Cd4Co3Fe (#123)
functional: PBEsol+DMFT
calculated band gap: 0.0 eV

SnCdBr6 (#148)
functional: HSE03
calculated band gap: 1.8 eV

In2Ni3PtZr2 (#115)
functional: LDA
calculated band gap: 0.0 eV

C6H7N3OS (P21/c), at 1 GPa
functional: DD-r2SCANH
calculated band gap: 4.5 eV

NiCo2Fe9 (#123)
functional: LDA
calculated band gap: 0.0 eV

Al3CuAgNi3 (#25)
functional: PBEsol
calculated band gap: 0.0 eV

LuGa3C3 (Cc)
functional: HSE06
calculated band gap: 1.0 eV

ZnPbSe2 (#122)
functional: PBEsol0
calculated band gap: 2.1 eV

MoNb2TiS8 (#44), at 0.5 GPa
functional: r2SCAN+D3(BJ)
calculated band gap: 0.0 eV

ordered Si0.5Sn0.5 (#164), +2% axial strain along [11-20] at fixed cross-section
functional: HSE06
remark: doubtful
calculated band gap: 0.7 eV

orthorhombic copper metagermanate (#51), +3% shear deformation between [001] and [100]
functional: HSE06+D3(BJ)
calculated band gap: 3.3 eV
lab value: unstrained CuGeO3 (orthorhombic chain germanate, Pmma): band gap = 3.5 eV (optical absorption)

USn (Pm-3m)
functional: HSE03
calculated band gap: 0.0 eV

lithium azide (LiN3) (#166), +3.38% shear deformation between [0001] and [1-100]
functional: SCAN+rVV10
calculated band gap: 3.8 eV

Ni5CoFeMn (#38)
functional: HSE06
calculated band gap: 0.0 eV

Ag2GeS3 (#9), (001) biaxial strain, ε_∥ = +3%, ε_⊥ = 0
functional: LDA
calculated band gap: 0.2 eV
lab value: unstrained Ag2GeS3 (Cmc21): band gap = 1.98 eV (optical absorption edge)

Al2CuNi3 (#156), (11-20) biaxial strain, ε_∥ = +2.4%, ε_⊥ = 0
functional: HISS
calculated band gap: 0.0 eV

ferric antimonate (FeSbO4) (#109)
functional: SCAN+rVV10
remark: doubtful: a missing or small moment may come from starting with too little spin, or none
calculated band gap: 0.2 eV

FeLuC2 (#129)
functional: HSE06
calculated band gap: 0.0 eV

corrosive sublimate (HgCl2) (#62)
functional: GW (G0W0 from PBEsol)
calculated band gap: 5.1 eV
lab value: band gap = 4.4 eV

Pt2Ni3Pb4 (P3m1), at 6 GPa
functional: r²SCAN
calculated band gap: 0.0 eV

NiPtCo6 (#12), +2.4% axial strain along [100] at fixed cross-section
functional: r²SCAN
calculated band gap: 0.0 eV

Co5WTa2 (#47)
functional: r²SCAN
calculated band gap: 0.0 eV

TlRhVLi (#216), cell parameters taken from LiTaRhTl
functional: vdW-DF-C09
calculated band gap: 0.4 eV

CoV5Si2 (#115)
functional: HISS+SOC
calculated band gap: 0.0 eV